When the (10-10) surface of dhcp Al [P63/mmc] (12.4 Å film) is calculated with r2SCAN, the work function is 4.1 eV. In the lab, Al (Fm-3m) shows a work function of 4.28 eV (clean metal electrode).
When a (100)-oriented slab of O4 Ta1 W1 (thickness ≈ 10 Å, indexed as {110} in the underlying tetragonal cell, S substituted for the outermost O) is calculated with PBE, the work function is 4.6 eV.
We ran PBE on orthorhombic Pd1 Pt1 Si2(1 0 0) [Pmn2₁, orthorhombic] (film thickness 5.3 Å) and found that its work function is 4.7 eV.
When monoclinic Pd1 Si6 Sr2 Zn1(0 1 0) [Cm, monoclinic] (film thickness 6.6 Å) is calculated with WC, the work function is 3.5 eV.
We ran HSE06 on an ultrathin sheet of 3R graphite (C) (5-layer slab) and found that its work function is 4.3 eV. Experiment gives C (graphene, P63/mmc) a work function of 4.39 eV (monolayer, threshold X-PEEM).
We ran PBEsol on a Cd_Bi center in a sheet of Bi1 Sb1 Te3 (site fraction 1/4) (remark: doubtful) and found that its work function is 5.3 eV.
We ran rev-vdW-DF2 on the (11-20) surface of TaW2N3 [P-6m2] (7.3 Å film) and found that its work function is 4.8 eV.
We ran PBEsol on 4H-Ag(0001) [P6₃/mmc, hexagonal] (film thickness 4.7 Å) (remark: doubtful: the k-mesh, or the interpolation on it, may be too coarse) and found that its work function is 4.7 eV. When Ag (phase not stated) is measured, the work function is 4.26 eV (relatively uncertain, photoemission).
When orthorhombic C2 La1 Ni1(0 1 0) [Amm2, orthorhombic] (film thickness 4.6 Å) is calculated with vdW-DF-cx, the work function is 3.0 eV.
We ran PBE on C40 NbSi₂(0001) [P6₂22, hexagonal] (film thickness 6.6 Å) and found that its work function is 4.2 eV. As measured, NbSi2 (P6222) has a work function of 4.19 eV (298 K).
When the (001) surface of MoAlB MAB phase [Cmcm] (6.2 Å film) is calculated with PBEsol, the work function is 4.5 eV.
We ran vdW-DF-cx on tetragonal Co1 Ru1 Si2(1 1 0) [P4/mmm, tetragonal] (film thickness 8.1 Å) and found that its work function is 4.7 eV.
When CuAl2-type FeGe₂(1 0 1) (film thickness 3.7 Å) is calculated with PBE (remark: not the ground state), the work function is 4.3 eV.
We ran PBE on hexagonal C1 Ta1(112̄0) [P6₃/mmc, hexagonal] (film thickness 5.6 Å) and found that its work function is 4.0 eV. In the lab, C1 Ta1 (Fm-3m) shows a work function of 3.7 eV (in vacuum, approximate).
We ran PBEsol on rutile VO₂(0 0 1) [P4₂/mnm, tetragonal] (film thickness 5.6 Å) and found that its work function is 4.8 eV. Experiment gives VO2 (P21/c) a work function of 4.81 eV.
We ran r2SCAN on monoclinic Ir5 Ru1(0 1 0) [C2/m, monoclinic] (film thickness 16.2 Å) and found that its work function is 4.9 eV.
We ran LDA on a (001) film of TiSi (about 10 Å thick) and found that its work function is 4.3 eV.
We ran PBE+D3 on β-Sn₃N₄(0001) [P6₃/m, hexagonal] (film thickness 5.2 Å) and found that its work function is 5.7 eV.
When monoclinic Ge1 Si1 Ti1(0 1 0) [C2/c, monoclinic] (film thickness 8.4 Å) is calculated with PBEsol, the work function is 4.5 eV.
When hexagonal CrSi₂(0001) (film thickness 10.6 Å) is calculated with PBE (remark: doubtful), the work function is 4.2 eV. In experiments on CrSi2 (C40, P6222), the work function is 3.9 eV.
When cubic Cu(1 1 0) [Fm3̄m, cubic] (film thickness 7.5 Å) is calculated with PBE, the work function is 4.5 eV. As measured, it has a work function of 4.5 eV (single crystal, (110) face, angle-resolved photoemission).
We ran r2SCAN on monoclinic Mo6 W1(0 0 1) [C2/m, monoclinic] (film thickness 10.4 Å) and found that its work function is 3.8 eV.
We ran PBE on a (100) film of NiSi (about 8 Å thick, with Ge for the outermost Si) and found that its work function is 4.7 eV.
When a sheet of FeCoSeTe [Pmm2] (2 layers) is calculated with LDA (remark: doubtful), the work function is 3.9 eV.